rhombohedral germanium monosulfide (space group No. 160) (uniaxially strained by -2% along [0001]) was studied in GLLB-SC, where its theoretical band gap Eg equals 0.31 eV. In experiments on unstrained GeS (Pnma), the band gap is 1.59 eV (single crystal, room-temperature absorption).

Within HSE03, hexagonal indium nitride (space group No. 187) (under an applied pressure of 3 GPa) is found to have a theoretical band gap Eg of 0.00 eV. In the lab, InN (P63mc) at ambient pressure shows a band gap of 0.7 eV (300 K, direct).

Within DFT-PBEsol, rammelsbergite (NiAs2) (space group Pnnm) (+2.4% biaxial strain in the (001) plane, other dimensions held) is found to have a theoretical band gap Eg of 0.00 eV. When unstrained NiAs2 (β, rammelsbergite, marcasite type, Pnnm) is measured, the band gap is 0.05 eV (ceramic, thermal gap, approximate, from data at 400-500 K, resistivity vs temperature).

Within PBE0, cubic scandium nitride (+3% (111) biaxial strain) (remark: doubtful: the step to a band edge, which was taken from another method's bands, may not hold here) is found to have a theoretical band gap Eg of 1.48 eV. In the lab, unstrained ScN (Fm-3m) shows a band gap of 0.9 eV.